## hcp Sn in P63/mmc
r2SCAN meta-GGA results
density of states N(E) averaged over approximately EF ± 0.2 eV: 0.476 states/eV per atom
mean carrier speed at the Fermi energy: 13.50 10⁵ m/s
total energy with respect to the diamond structure: 231.4 meV per atom

## zincblende zinc(II) sulfide in F-43m
DFT (PBE) results
atomic volume: 20 A^3/atom
observed: volume 19.09 Å³/atom (diffraction)

## TiMoN2 in R-3m
DFT (PBE) results
cell parameter a: 3.008 Å
c lattice constant: 15.08 Å
density: 7.240 g/cm^3
average nearest-neighbor distance: 2.123 Å

## SnSSe, 2D sheet, +0.8% in-plane biaxial strain
DFT (PBEsol) results
conduction-band effective mass: 0.33 m₀